First-principles data

AM05 predicts that the TaNbN(112̄0) surface in P3m1 (4.6 Å thick film) has a DOS within ~0.2 eV of EF of 0.749 states/eV per atom.

r²SCAN predicts that the CSi₃(112̄0) surface in P3m1 (6.8 Å thick film) has a DOS within ~0.2 eV of EF of 0.219 states/eV per atom.

PBEsol predicts that the RhCoAl₂(110) surface in P4/mmm (6.2 Å thick film) has a DOS within ~0.2 eV of EF of 0.629 states/eV per atom, a DOS spin polarization near EF of -10.14 % and a max. atomic spin moment ms of 0.219 μB.

WC predicts that the SnSi₂CGe₂(100) surface in I4̄m2 (7.3 Å thick film) (remark: doubtful) has a DOS within ~0.2 eV of EF of 0.363 states/eV per atom.

r²SCAN gives a (110) slab of KHg₂ (approximately 11 Å thick, with In on the outermost Hg sites) a DOS within ~0.2 eV of EF of 0.543 states/eV per atom.

PBE gives MoSiC2 in R3m a DOS within ~0.2 eV of EF of 0.406 states/eV per atom and an average electron speed at the Fermi level of 2.995 10⁵ m/s.

PBE gives TiSi in Cmmm a DOS within ~0.2 eV of EF of 0.589 states/eV per atom and an average electron speed at the Fermi level of 4.351 10⁵ m/s.

RPBE predicts that WGe2 in I4/mmm has a DOS within ~0.2 eV of EF of 0.264 states/eV per atom and an average electron speed at the Fermi level of 4.663 10⁵ m/s.

PBEsol predicts that Cu₂GeSe₄ in I4̄2m has a DOS within ~0.2 eV of EF of 0.731 states/eV per atom.

PBE predicts that a (101) slab of MnGa (~9 Å slab cut parallel to {111} of the cubic parent structure, with Sn occupying the outermost Ga sites) has a DOS within ~0.2 eV of EF of 0.626 states/eV per atom, a DOS spin polarization near EF of -15.53 % and a max. atomic spin moment ms of 2.610 μB.

PBEsol predicts that a (101̄0) slab of tungsten mononitride (WN) (approximately 8 Å thick, with Ta on the outermost W sites) has a DOS within ~0.2 eV of EF of 0.671 states/eV per atom.

PBE gives L10 CoPt in P4/mmm a DOS within ~0.2 eV of EF of 1.139 states/eV per atom, an average electron speed at the Fermi level of 3.794 10⁵ m/s, a DOS spin polarization near EF of -64.50 % and a max. atomic spin moment ms of 1.905 μB. Experiment gives CoPt (P4/mmm) an ordered moment of 1.7 μB (for Co, on a powder).

vdW-DF-cx predicts that a 2D slab of HfSeTe in P3m1 (1L) has a DOS within ~0.2 eV of EF of 0.199 states/eV per atom.

PBE predicts that the (100) surface of RuNi3 in Pmmn (8.2 Å film) has a DOS within ~0.2 eV of EF of 1.706 states/eV per atom.

r²SCAN predicts that actinium dihydride (AcH₂) in Fm3̄m has a DOS within ~0.2 eV of EF of 0.288 states/eV per atom and an average electron speed at the Fermi level of 5.969 10⁵ m/s.

PBEsol predicts that the MnP-type rhodium germanide(100) surface (5.7 Å thick film) (remark: doubtful) has a DOS within ~0.2 eV of EF of 0.637 states/eV per atom.

LDA gives the MnPd₄Zn(010) surface in P2₁/m (4.1 Å thick film) (remark: not the ground state) a DOS within ~0.2 eV of EF of 0.429 states/eV per atom and a max. atomic spin moment ms of 4.325 μB.

PBE gives a (110) film of Fe (about 10 Å thick, with Ru for the outermost Fe) a DOS within ~0.2 eV of EF of 1.222 states/eV per atom, a DOS spin polarization near EF of 9.50 % and a max. atomic spin moment ms of 2.446 μB.

LDA gives the (101) surface of KNi2Se2 in I4/mmm (7.4 Å film) a DOS within ~0.2 eV of EF of 1.051 states/eV per atom.

PBEsol predicts that the La₂BiO₂(101) surface in I4/mmm (3.9 Å thick film) has a DOS within ~0.2 eV of EF of 0.427 states/eV per atom.

r²SCAN predicts that Ni₃Sn₂Sb₂ in C2/m has a DOS within ~0.2 eV of EF of 0.411 states/eV per atom.

LDA predicts that the ScCoTeSe(112̄0) surface in P3m1 (5.5 Å thick film) has a DOS within ~0.2 eV of EF of 0.952 states/eV per atom.

MS2 gives a (101̄0) slab of NiZnSn₂ (ca. 7 Å thick) a DOS within ~0.2 eV of EF of 0.563 states/eV per atom.

PBE gives the pyrite-type palladium diselenide(001) surface (12.5 Å thick film) a DOS within ~0.2 eV of EF of 0.455 states/eV per atom.